{"compound": "tetragonal ScHfCu2", "space_group": "I4/mmm", "method": "DFT (r2SCAN)", "ΔE_f [eV/atom]": -0.2}
{"compound": "hexagonal AgSrCO3F", "space_group": "P-6m2", "method": "DFT (r2SCAN)", "ΔE_f [eV/atom]": -2.0}
{"compound": "orthorhombic HfIr2", "space_group": "Cmmm", "method": "r2SCAN+rVV10", "ΔE_f [eV/atom]": -0.9}
{"compound": "AlGa2NO7", "space_group": "Cm", "method": "DFT (r2SCAN)", "ΔE_f [eV/atom]": -1.6}
{"compound": "monoclinic CaBiSe3", "space_group": "C2/m", "method": "DFT (PBEsol)", "ΔE_f [eV/atom]": -0.8}
{"compound": "WSbO4", "space_group": "Pnc2", "method": "hybrid DFT (HSE06)", "ΔE_f [eV/atom]": -1.6}
{"compound": "tetragonal CuAg", "space_group": "P4/nmm", "method": "vdW-DF3-opt1", "ΔE_f [eV/atom]": 0.1}
{"compound": "hexagonal Hf2GaN", "space_group": "P63/mmc", "method": "DFT (r2SCAN)", "ΔE_f [eV/atom]": -1.2}
{"compound": "rhombohedral In2Au3Sb5", "space_group": "R3m", "method": "hybrid DFT (HSE06)", "ΔE_f [eV/atom]": 0.1}
{"compound": "rhombohedral Ta2PtCu3", "space_group": "R-3m", "method": "RPA@r2SCAN", "ΔE_f [eV/atom]": 0.0}
{"compound": "cubic InB3N4", "space_group": "P-43m", "method": "PET-OMAD-S (machine-learned potential)", "ΔE_f [eV/atom]": -0.3}
{"compound": "tetragonal SrMgSi", "space_group": "P42/mmc", "method": "DFT (PBEsol)", "ΔE_f [eV/atom]": -0.1}
{"compound": "MnCoTe", "space_group": "F-43m", "method": "MACE-MPA-0 (machine-learned potential)", "ΔE_f [eV/atom]": -0.1}
{"compound": "orthorhombic Mg7HgO8", "space_group": "Cmmm", "method": "DFT (r2SCAN)", "ΔE_f [eV/atom]": -2.6}
{"compound": "triclinic Cu2InBTe2Se2", "space_group": "P1", "method": "DFT (r2SCAN)", "ΔE_f [eV/atom]": -0.2}
{"compound": "tetragonal Zr2AlSb3", "space_group": "P-4m2", "method": "DFT (r2SCAN)", "ΔE_f [eV/atom]": -0.7}
{"compound": "rhombohedral Mg2HgZn2O5", "space_group": "R3m", "method": "DFT (PBEsol)", "ΔE_f [eV/atom]": -1.7}
{"compound": "tetragonal Rh3Si", "space_group": "I4/mcm", "method": "RPA@r2SCAN", "remark": "doubtful: it includes the strain energy of another functional's geometry", "ΔE_f [eV/atom]": -0.5}
{"compound": "orthorhombic La2CuAuZn4SnGe", "space_group": "Amm2", "method": "DFT (r2SCAN)", "ΔE_f [eV/atom]": -0.6}
{"compound": "PdSb2", "space_group": "Pnnm", "method": "hybrid DFT (HSE06)", "ΔE_f [eV/atom]": -0.4}
{"compound": "monoclinic Ca2BiSbO6", "space_group": "C2/m", "method": "DFT (r2SCAN)", "ΔE_f [eV/atom]": -2.2}
{"compound": "Na3ScP2O8", "space_group": "C2/m", "method": "SevenNet-0+D3(BJ) (machine-learned potential)", "ΔE_f [eV/atom]": -2.6}
{"compound": "In5B2AsSb6", "space_group": "R3m", "method": "r2SCAN+D3(BJ)-ATM", "remark": "doubtful: it includes the strain energy of another functional's geometry", "ΔE_f [eV/atom]": 0.1}
{"compound": "cubic IrSb2", "space_group": "Fm-3m", "method": "MACE-MPA-0 (machine-learned potential)", "ΔE_f [eV/atom]": -0.2}
{"compound": "tetragonal SrCd2Ga2", "space_group": "I4/mmm", "method": "MS-B86bl", "remark": "doubtful: it includes the strain energy of another functional's geometry", "ΔE_f [eV/atom]": -0.4}
{"compound": "tetragonal ZrTiFe2", "space_group": "P4/mmm", "method": "rSCAN", "remark": "doubtful: it includes the strain energy of another functional's geometry", "ΔE_f [eV/atom]": -0.1}
{"compound": "tetragonal SnSiP2", "space_group": "I-42d", "method": "DFT (r2SCAN)", "ΔE_f [eV/atom]": 0.1}
{"compound": "cubic AuSnSb", "space_group": "P213", "method": "r2SCAN+rVV10", "remark": "doubtful: it includes the strain energy of another functional's geometry", "ΔE_f [eV/atom]": -0.1}
{"compound": "monoclinic Ca2WO5", "space_group": "C2", "method": "DFT (PBEsol)", "ΔE_f [eV/atom]": -2.8}
{"compound": "cubic ZrRuNiMg", "space_group": "F-43m", "method": "MACE-MPA-0 (machine-learned potential)", "ΔE_f [eV/atom]": -0.3}
{"compound": "trigonal Hf2Rh", "space_group": "P-3m1", "measured": "Hf2Rh (Fd-3m): formation enthalpy -201 kJ/mol (give or take 0.016)", "method": "MS1", "ΔE_f [eV/atom]": -0.5}
{"compound": "orthorhombic Zr2Ta2CoIrSi4", "space_group": "C222", "method": "BEEF-vdW", "ΔE_f [eV/atom]": -0.5}